Simulation summary

Formula & Symmetry & Theory & Volume [Å³ per atom] & expt. \\
\hline
Co2Zn2SnSi & Amm2 & DFT (PBEsol) & 15.0 & - \\
LiNaK4B2P4 & Cm & DFT (PBEsol) & 25.1 & - \\
NbPtGe & Pnma & PET-OMat-S (machine-learned potential) & 16.3 & - \\
ZnCd2SeTe2 & Cm & hybrid DFT (HSE06) & 30.9 & - \\
PtCo3Rh & R3m & DFT (PBEsol) & 12.3 & - \\
Pd6Sc3LuY2 & Immm & PET-OMAD-S (machine-learned potential) & 18.9 & - \\
RbNa2H3 & Immm & MACE-MPA-0 (machine-learned potential) & 18.5 & - \\
In & I4/mmm & DFT (PBEsol) & 25.5 & volume 26.02 Å³/atom (diffraction) \\
Au2PtCd3 & P4/mmm & DFT (r2SCAN) & 18.3 & - \\
ZnSc3N & R-3c & DFT (r2SCAN) & 16.7 & - \\
AuPd4W & Pmmm & DFT (PBEsol) & 15.0 & - \\
YPS & P4/nmm & PET-OMat-S (machine-learned potential) & 19.4 & - \\